1. InAl3As4 (P-43m): PBE lowest zone-center optical phonon frequency (negative if imaginary) 68.78 cm-1, birefringence Δn (n<sub>e</sub> − n<sub>o</sub>) 0.000
2. ordered Sn<sub>0.25</sub>Si<sub>0.75</sub> (P3m1), at 1 GPa: r²SCAN (remark: doubtful: the gap is so narrow that the bands may be crossed or inverted) calculated E<sub>g</sub>^dir 0.374 eV
3. AgNiZr<sub>2</sub>F<sub>11</sub> (C2/m): PBE+U a-axis lattice constant 9.316 Å, b-axis lattice constant 6.896 Å, cell length c 7.842 Å, interaxial angle β in the conventional cell 115.7 °
4. ZrTaGe₂ (Pmm2), cell parameters taken from TiTaGe₂: MS2 D(E) averaged from about 0.2 eV below to about 0.2 eV above E<sub>F</sub> 0.428 states/eV per atom, Fermi velocity averaged over the Fermi surface 6.108 10⁵ m/s
5. vanadium disilicide (I4/mmm): MACE-MPA-0 (machine-learned potential) E<sub>form</sub> -0.43 eV atom⁻¹; vs measured: VSi2 (P6222): formation enthalpy -125.52 kJ/mol, or -0.43364 eV/atom (298 K)
6. Co<sub>2</sub>PdNi (R-3m), -3% (0001) biaxial strain: MACE-MPA-0 (machine-learned potential) ΔE vs. the undeformed cell 30.36 meV/atom, mean in-plane stress σ<sub>∥</sub> (positive = tensile) -14.12 GPa
7. CrPbO<sub>4</sub> (Cmmm), -1% (001) biaxial strain: SevenNet-l3i5 (machine-learned potential) average volume per atom 12.0 Å³/atom; vs measured: unstrained CrPbO4 (P21/c): volume 14.67 Å³/atom (diffraction)
8. lithium hydroxide (P4/nmm): HSE06@PBE calculated bandgap energy 6.12 eV
9. Pt<sub>2</sub>Si<sub>3</sub> (P6<sub>3</sub>/mmc), +1.6% (0001) biaxial strain: PBE D(E) averaged from about 0.2 eV below to about 0.2 eV above E<sub>F</sub> 0.317 states/eV per atom, ΔE vs. the undeformed cell 7.928 meV/atom, mean in-plane stress σ<sub>∥</sub> (positive = tensile) 4.785 GPa
10. β-silver(I) telluride, +1.5% (001) biaxial strain, out-of-plane dimension fixed: LDA D(E) averaged from about 0.4 eV below to about 0.4 eV above E<sub>F</sub> 0.159 states/eV per atom
11. CrNb<sub>3</sub>C<sub>2</sub>N<sub>2</sub> (P-6m2): PBE (remark: not the ground state; without LO-TO splitting) highest phonon wavenumber at q = 0 (without LO–TO splitting) 718 cm-1
12. ordered Si<sub>0.5</sub>Ge<sub>0.5</sub> (Amm2), +1.2% (100) biaxial strain: PBE0 calculated bandgap energy 1.47 eV; vs measured: Si0.5Ge0.5 (alloy, amorphous): optical gap 1.45 eV (film, hydrogenated a-Si,Ge:H, about 50 at.% Ge, glow discharge, Tauc plot)
13. ordered Sc<sub>0.75</sub>Al<sub>0.25</sub>N (Cmmm), +2% [001] uniaxial strain: PBE ΔE vs. the undeformed cell 4.925 meV/atom, uniaxial stress σ (positive in tension) 7.042 GPa
14. ordered IrGe<sub>0.5</sub>Si<sub>0.5</sub> (P2<sub>1</sub>), +0.75% (001) biaxial strain: PET-MAD-S 1.6 (machine-learned potential) ΔE vs. the undeformed cell 1.254 meV/atom, mean in-plane stress σ<sub>∥</sub> (positive = tensile) 1.828 GPa
15. ordered Sn<sub>0.75</sub>Si<sub>0.25</sub> (P-4m2), -1.5% (100) biaxial strain: PBE0 calculated E<sub>g</sub>^dir 0.548 eV
16. AuInAs<sub>2</sub> (P4/mmm): SCAN D(E) averaged from about 0.2 eV below to about 0.2 eV above E<sub>F</sub> 0.434 states/eV per atom, Fermi velocity averaged over the Fermi surface 9.473 10⁵ m/s